Simulation summary

Crystal & Space group & Case & Method & Remark & Calculated energy gap [eV] & lab value \\
\hline
TiTaSi$_2$ (titanium tantalum silicide) & P-6m2 & (11-20) facet, 5.8 Å thick & MS2 & - & 0.0 & - \\
CdSe (cadmium selenide) & - & (10-10) surface slab, roughly 15 angstroms thick & PBEsol & - & 1.0 & - \\
MnFe intermetallic & P4/mmm & (110) facet, 8.6 Å thick & PBE & doubtful & 0.0 & - \\
BaZrAl4Si4 & P2/m & - & RPBE & - & 0.0 & - \\
Pd$_3$Ni intermetallic & C2/c & (001) facet, 4.4 Å thick & vdW-DF-cx & - & 0.0 & - \\
TiTaMo$_2$ intermetallic & Imm2 & - & PBEsol & - & 0.0 & - \\
ordered Sr$_{0.5}$Ca$_{0.5}$F$_2$(11-20) slab & R-3m & 5.9 Å thick & HSE06@PBE & - & 7.3 & - \\
Sr$_2$ZrTiO$_6$ (strontium zirconium titanium oxide) & I4/m & - & HSE06 & - & 4.1 & - \\
ordered Sn$_{0.3}$Ge$_{0.3}$Si$_{0.4}$ & Cm & - & TPSS & - & 0.0 & - \\
ordered WS$_{1.5}$Te$_{0.5}$ & Pmc2$_1$ & 2D form, 2-layer slab & HSE03 & - & 1.0 & - \\
BaCr$_2$As$_2$ (barium chromium arsenide) & I4/mmm & (101) facet, 11.4 Å thick & PBEsol & not the ground state & 0.0 & bulk BaCr2As2 (ThCr2Si2 type tetragonal, I4/mmm): band gap 0 eV (metallic, no gap) \\
rock-salt PbSe & Fm-3m & - & PBE & - & 0.4 & band gap 0.26 eV (rocksalt, direct) \\
CuAu-ordered Ga$_{0.5}$Al$_{0.5}$As & P-4m2 & - & HSE06@PBE & - & 1.6 & - \\
ordered W$_{0.5}$Mo$_{0.5}$Se$_2$ & Pmma & - & HSE06@PBE & - & 1.2 & W0.5Mo0.5Se2 (monolayer, P63/mmc): optical gap 1.57 eV (monolayer, 300 K, photoluminescence) \\
MnCo$_2$ intermetallic & P-3m1 & (0001) facet, 17.9 Å thick & MS2 & doubtful & 0.0 & - \\
AgTe$_3$ (silver telluride) & Im-3m & - & PBE & - & 0.0 & AgTe3 (phase not stated): band gap 0 eV (a metal, no gap) \\
Mg3P2 & Pn-3m & - & PBE+D3 & - & 1.1 & Mg3P2 (Ia-3): band gap 1.6 eV (approximate value) \\
La9Pd2Pt4 & P1 & - & PBE & - & 0.0 & - \\
akimotoite (MgSiO3) & R-3 & - & HSE06 & - & 7.7 & MgSiO3 (enstatite, Pbca): band gap 8.8 eV (300 K, normal-incidence specular reflectance) \\
CrBr$_3$ (chromium bromide) & R-3 & 2D form, 1L & HSEsol & - & 3.0 & bulk CrBr3 (R-3): optical gap 1.48 eV (1.6 K, photoluminescence) \\
BaCClHf(11-20) slab & R3m & 7.1 Å thick & PBE & doubtful: the gap is so narrow that the bands may be crossed or inverted & 0.1 & - \\
CsCl-type AlRh & - & - & WC & - & 0.0 & - \\
HfZrSe2Te2 & Pm & sheet, 1 layer & PBEsol & - & 0.0 & - \\
Sn2Pb3Ge5 & C2 & - & WC & - & 0.0 & - \\
Al$_2$TaNbO$_8$ (aluminum tantalum niobium oxide) & Cm & - & HSE06@PBE & - & 5.0 & - \\
ordered KI$_{0.75}$Cl$_{0.25}$ & Pm-3m & - & PBE0 & - & 5.9 & - \\
Ca$_2$Au$_2$Pb intermetallic & P4/mbm & - & revPBE & - & 0.0 & - \\
ordered CdSe$_{0.25}$S$_{0.75}$ & P-43m & - & HSE06@PBE & - & 1.8 & - \\
tetragonal O$_3$SrTi(100) slab & - & 8.2 Å thick & HSE06 & - & 4.0 & bulk O3SrTi (perovskite, I4/mcm): band gap 3.26 eV (single crystal, 3 K, optical absorption) \\
Co$_3$Cu intermetallic & Pm-3m & - & PBE & - & 0.0 & - \\
cubic inverse perovskite Ca$_3$GeO & - & - & LDA (VWN) & - & 0.0 & Ca3GeO (Imma): optical gap 0.8 eV (from a Tauc plot for a direct gap, at room temperature, by diffuse reflectance, on a pressed powder) \\
Ga2AlSbAs2 & Imm2 & (010) surface, 18.8 Å film & HSE06@PBE & - & 1.1 & - \\